First-principles data

Task: estimate the vdW-DF2 result for LaAg2BiO2Se2 in P4mm.
Answer: mean atomic volume 22 A^3/atom

Q: What does rev-vdW-DF2 give for monoclinic ruthenium tetroxide in C2/c (-2% (001) biaxial strain)?
A: The mean atomic volume is 15 A^3/atom.

Task: estimate the PET-OMat-S (machine-learned potential) result for hexagonal GaZr4SiC2 in P-6m2.
Answer: mean atomic volume 17 A^3/atom

Task: estimate the PET-MAD-S 1.6 (machine-learned potential) result for triclinic ordered Al0.25In0.25Ga0.5P0.25Sb0.75 in P1 (50% unlike-species pairs, P1 ordering).
Answer: mean atomic volume 28 A^3/atom

Task: estimate the PET-OMat-S+D3(BJ) (machine-learned potential) result for cubic HfAg2SeO6 in Fm-3m.
Answer: mean atomic volume 12 A^3/atom

Q: What does r²SCAN give for orthorhombic ZrPtCoSi2 in F222?
A: The mean atomic volume is 15 A^3/atom.

Q: What does PBEsol give for hexagonal AlW2TiC2 in P63/mmc (+1.5% (0001) biaxial strain)?
A: The mean atomic volume is 12 A^3/atom.

Task: estimate the PET-OMat-S (machine-learned potential) result for orthorhombic CuRu4 in Immm (-2.4% (001) biaxial strain).
Answer: mean atomic volume 13 A^3/atom

Task: estimate the GFN1-xTB (tight binding) result for CoNb6 in I4/mmm.
Answer: mean atomic volume 17 A^3/atom

Q: What does rev-vdW-DF2 give for monoclinic FeSCl in C2/m?
A: The mean atomic volume is 17 A^3/atom.

Task: estimate the r²SCAN result for trigonal MoTaCN in P3m1 (12% unlike-species pairs, P3m1 ordering).
Answer: mean atomic volume 11 A^3/atom

Task: estimate the PET-OMat-S (machine-learned potential) result for tetragonal tantalum arsenide in I41md (ε_[100] = +2%, uniaxial).
Answer: mean atomic volume 18 A^3/atom

Q: What does AM05 give for MoRu2Ni in P4/mmm (+0.8% uniaxial strain along [100])?
A: The mean atomic volume is 13 A^3/atom.

Task: estimate the vdW-DF2 result for orthorhombic Si3N in Cmmm (remark: doubtful: it relaxed to a cell whose proportions differ from the given one's by over 8%).
Answer: mean atomic volume 32 A^3/atom

In experiments on unstrained SrCuSF (P4/nmm), the volume is 16.94 Å³/atom (diffraction).
Task: estimate the PET-MAD-S 1.6 (machine-learned potential) result for SrCuSF in P4/nmm (-1.2% uniaxial strain along [001]).
Answer: mean atomic volume 17 A^3/atom

Q: What does r²SCAN give for cubic NbAlCa2O6 in Fm-3m?
A: The mean atomic volume is 11 A^3/atom.